First-principles data

PdPtSi (C2/m, monoclinic)
functional: GGA-PBEsol
total magnetic moment per atom: 0.0 Bohr magnetons per atom

Zn-doped GaSb (10^19.6 cm⁻³) grown at 600 °C with an anion share of 0.5
functional: HSE (33% exact exchange) with PBEsol spin-orbit shift
acceptor ionization energy EA: 0.0106 eV

HfSi2PoO8 (I-4)
functional: r²SCAN
E_f: -2.7 eV/atom

Ti5CuSn3 (P63/mcm)
functional: DFT-LDA
E_f: -0.4 eV/atom

BaPtGe (P213, cubic)
functional: GGA-PBE
atomic volume: 27 Å³ per atom
measured: volume 25.59 Å³/atom (diffraction)

Sr3Ca2Ti2O7(O2)2 (C2/m, monoclinic)
functional: r²SCAN
E_f: -2.9 eV/atom

(110) BaPb3 surface (Pm-3m, cubic)
functional: GGA-PBE
surface energy σ: 0.4 J m⁻²

YZr3N5 (Cm), compare: mixture
functional: GGA-PBE
PBE band gap: 1.00 eV

thorium brannerite (ThTi2O6)
functional: r²SCAN
total magnetic moment per atom: 0.0 Bohr magnetons per atom

Zr3Al3C5 (R3m, rhombohedral)
functional: r²SCAN
computed VBM–CBM gap: 0.0 eV
measured: Zr3Al3C5 (P63/mmc): band gap 0 eV (metallic, no gap)

hole in rutile SnO2 under strains of −2% and −2%
functional: PBEsol+U
polaron binding energy: 0.782 eV
activation barrier for site-to-site hopping: 0.470 eV
optical depth (E_opt): 2.27 eV

Ca2Cd2ZnO5 (R-3m, rhombohedral)
functional: r²SCAN
shallow-donor binding energy in the hydrogenic effective-mass approximation: 13.13 meV
hydrogenic donor radius: 26.2 Å
static dielectric constant for point-charge screening: 20.9

H in Pd (1000 ppm vacancies, 130°C)
functional: PBE with harmonic transition-state theory and trapping
decimal logarithm of the permeability coefficient Φ in mol s⁻¹ m⁻¹ Pa^(−½): -7.884

(101) LaRuB2 surface (Pnma, orthorhombic)
functional: GGA-PBE
surface energy σ: 1.1 J m⁻²

Ba3Pt2 (R-3, rhombohedral)
functional: r²SCAN
density: 7.86 g/cm^3
signed distance to the hull of all other phases (positive above): 19 meV/atom
atomisation energy per atom: 4.26 eV/atom
N(EF): 0.48 per eV per atom

(100) BaCN2 surface (I4/mcm, tetragonal)
functional: r2SCAN+rVV10
surface energy σ: 0.8 J m⁻²

CsPt2Ge2 (Fmmm, orthorhombic)
functional: GGA-PBE
E_f: -0.5 eV/atom

La2MgSnO6 (R-3, rhombohedral)
functional: HSE
computed VBM–CBM gap: 6.0 eV

Si: the Si(001) surface with 2 Cl and 2 Ge added, structure 27b65d
functional: r²SCAN
relative energy (starting structure = 0): -0.25 eV

L12 LuGa3, hydrogen interstitial
functional: r²SCAN
E_bind (single H interstitial): -0.63 eV
volume change on inserting one H atom: 6.9 Å^3
change in total magnetization of the cell upon insertion of one H atom: 0.00 μB

CeAsH (P63/mmc, hexagonal)
functional: r2SCAN+rVV10
computed VBM–CBM gap: 0.6 eV

RaPtSi (P-6m2, hexagonal)
functional: r²SCAN
atomic volume: 27 Å³ per atom

CaI2 (P-3m1, trigonal)
functional: r2SCAN+rVV10
E_f: -1.8 eV/atom
measured: formation enthalpy -533.5 kJ/mol (single crystal, 298 K)

β-LiPb (Pm-3m, cubic), face: (1 0 0)
functional: r2SCAN, with faces that PET-OMat relaxed and DFT didn't
formation energy of a 5 nm nanoparticle (slabs relaxed with an MLIP only): -0.247 eV/atom